Simulation summary

- rhombohedral ordered Cd0.5Zn0.5Se0.5Te0.5 in R3m, no. 160, +1.2% biaxial strain parallel to (10-10): MACE-MPA-0 (machine-learned potential) (remark: without LO-TO splitting) highest zone-center phonon 157 cm⁻¹
- HfTi2Se6, 2D sheet, keeping the HfZr2Se6 lattice: PBEsol electron affinity 5.35 eV
- rutile-type ZrO2, -2.25% biaxial strain parallel to (001): HSE06@PBE calculated band gap 5.64 eV; vs measured: unstrained ZrO2 (phase not stated): band gap 5.8 eV (indirect)
- cubic VNiSi in F-43m, no. 216, strained +1.12% in shear between [001] and [110]: PBEsol magnetic moment 0.29 μB per atom
- ZrTiInC in P-6m2: PBEsol volume 16.2 Å³ per atom
- monoclinic Zr4V4W3Re in C2/m, no. 12, +1% strain applied along the [100] axis: PBE energy relative to the unstrained cell 0.716 meV/atom, uniaxial stress, positive in tension 1.410 GPa
- ScGaP2O8 in P-4, -1% biaxial strain in the (001) plane: HSEsol (remark: doubtful: it includes the strain energy of another functional's geometry) energy relative to the unstrained cell 0.537 meV/atom
- hexagonal ZnTe in P63mc, no. 186, +1% biaxial strain parallel to (0001): HSE06@PBE calculated smallest direct gap 1.880 eV; vs measured: ZnTe (P63mc): band gap 2.3 eV (nanostructure, micro-photoluminescence of single nanowires at room temperature)